Compound, Symmetry, Method, Remark, Cell volume per atom [A^3/atom], measured
CdHgS2, Fdd2, HSE06, -, 26, -
NaRuPb2O6, P21/c, r²SCAN, -, 13, -
Ta2NbW6Al3, Immm, PET-OMAD-S (machine-learned potential), doubtful: it relaxed to a cell whose proportions differ from the given one's by over 8%, 16, -
Pd3AuSb8, R-3, r²SCAN, -, 24, -
Hf3Zr3CoAl2, P-62m, mBEEF, -, 19, -
BaSr2Ag12, Fmmm, PBEsol, -, 23, -
Pd2MgAl, P4/mmm, PBEsol, -, 15, -
epsilon-Cu3Sn, Pmmn, PBEsol, -, 14, volume = 14.05 Å³/atom (diffraction)
TiPtAu, I4mm, PET-MAD-S 1.6 (machine-learned potential), -, 16, -
Cs4K4TeSe3, I4mm, r²SCAN, -, 42, -
V2TiO5, Cmcm, PBEsol, -, 11, -
YScTa2Ir4P4, Pm, PBEsol, -, 18, -